Simulation summary

Formula & Symmetry & Case & experiment & Theory & Remark & Result \\
\hline
Ca6Si2SO & C2/m & - & - & GGA-PBEsol & - & transverse sound velocity v$_{t}$ of the polycrystalline aggregate 3.128 km/s; elastic Debye temperature θ$_{D}$ 362.8 K \\
LaIn2 & Fd-3m & - & - & GGA-PBEsol & - & DOS near E$_{F}$ (about ±0.2 eV) 0.618 states/eV per atom; intraband plasma frequency ω$_{p}$ (isotropic average) 3.058 eV; product of resistivity and electron mean free path, averaged over directions 20.24 10⁻¹⁶ Ω m² \\
Pd$_{2}$HfSi & P6$_{3}$/mmc & on the lattice of HfPd2Al & - & GGA-PBEsol & - & DOS near E$_{F}$ (about ±0.2 eV) 0.607 states/eV per atom \\
Hf$_{3}$SSe$_{4}$Te & P3m1 & -1% uniaxial strain along [11-20] & - & rVV10 & - & lowest zone-center optical phonon frequency (negative if imaginary) 17.79 1/cm \\
cubic Ba3AsBr3 & #221 & on the lattice of Sr3AsBr3 & - & r²SCAN & without LO-TO splitting & ω$_{max}$(Γ) 168 1/cm \\
francium silver copper selenide (FrAgCu$_2$Se$_2$) & C2/m & under biaxial strain of +1% in the (010) plane & - & DD-PBE0 & - & theoretical E$_{g}$ 3.1 eV \\
MoW$_{5}$ & P-3m1 & on the lattice of Ta5Mo & - & GGA-PBEsol & - & DOS near E$_{F}$ (about ±0.2 eV) 0.526 states/eV per atom; intraband plasma frequency ω$_{p}$ (isotropic average) 6.984 eV; basal-plane Drude plasma energy ħω_p 6.983 eV; c-axis Drude plasma frequency 6.985 eV; product of resistivity and electron mean free path, averaged over directions 8.810 10⁻¹⁶ Ω m²; resistivity–mean free path product in the basal plane 8.825 10⁻¹⁶ Ω m² \\
NiAgNbTa & P4mm & - & - & RPA@r2SCAN & - & enthalpy of formation 0.1 eV atom⁻¹ \\
Cd$_{4}$Mg$_{3}$S$_{5}$Se$_{2}$ & R3m & on the lattice of Mg3Zn4S5Se2 & - & HSE06 & - & theoretical E$_{g}$ 2.9 eV \\
ScNbB2 & Amm2 & - & - & N12 & - & enthalpy of formation -0.8 eV atom⁻¹ \\
Sc$_{6}$Ca$_{2}$O & Fm-3m & - & - & r²SCAN & - & lowest zone-center optical phonon frequency (negative if imaginary) 72.79 1/cm \\
NaInGeF6 & P312 & - & - & r2SCAN0+SOC & - & theoretical E$_{g}$ 5.8 eV \\
MoLiCs$_{2}$F$_{6}$ & Fm-3m & - & - & CHGNet 0.3.0 (machine-learned potential) & without LO-TO splitting & ω$_{max}$(Γ) 495 1/cm \\
Ga$_{2}$Al$_{2}$As$_{3}$Bi & R3m & - & - & r²SCAN & - & theoretical E$_{g}$ 0.0 eV \\
Al$_{3}$GaAs$_{3}$Sb & P3m1 & +1.2% biaxial strain in the (0001) plane & - & r²SCAN & - & E$_{strained}$ − E$_{unstrained}$ 3.374 meV/atom; average in-plane stress (tensile positive) 1.805 GPa \\
Al$_{2}$RhZr & P4/mmm & - & - & optB88-vdW & - & V/N 17 A^3/atom \\
3C-aluminum nitride & - & +3% uniaxial strain along [001] & unstrained AlN (zincblende, F-43m): band gap 5.34 eV & HSE06 & - & theoretical E$_{g}$ 4.4 eV \\
N (nitrogen) & Immm & at 6 GPa & N2 (Pa-3): optical gap 8.5 eV (film, 6 K, VUV absorption) & PBE0 & - & theoretical minimum direct band gap 9.661 eV \\
V4C & I41/amd & - & - & PET-OMat-S (machine-learned potential) & - & V/N 12 A^3/atom \\
VMo & Pm-3m & - & - & GGA-PBEsol & - & DOS near E$_{F}$ (about ±0.2 eV) 0.657 states/eV per atom; average v$_{F}$ 6.909 10⁵ m/s; Voigt–Reuss–Hill shear modulus 76.57 GPa; Hill-averaged Young's modulus 207.9 GPa; elastic tensor component C$_{11}$ 412.1 GPa; elastic tensor component C$_{12}$ 160.0 GPa \\
ZnMgO$_{2}$ & R-3m & - & ZnMgO2 (alloy, P63mc): band gap 4.5 eV (film) & RS-DDH & - & theoretical minimum direct band gap 5.536 eV \\
LiTi & P4/nmm & - & - & optB88-vdW & - & DOS near E$_{F}$ (about ±0.2 eV) 0.954 states/eV per atom; average v$_{F}$ 2.604 10⁵ m/s \\
Fe$_{3}$Al (triiron aluminide) & Fm-3m & +3.6% biaxial strain in the (111) plane, other dimensions held & unstrained Fe3Al (Fm-3m): saturation moment per atom 1.3 μB & LDA & - & net spin moment 1.6 Bohr magnetons per atom \\
La2Sc4In3Ga3 & I4/mmm & - & - & GGA-PBEsol & - & bulk modulus K 69 GPa \\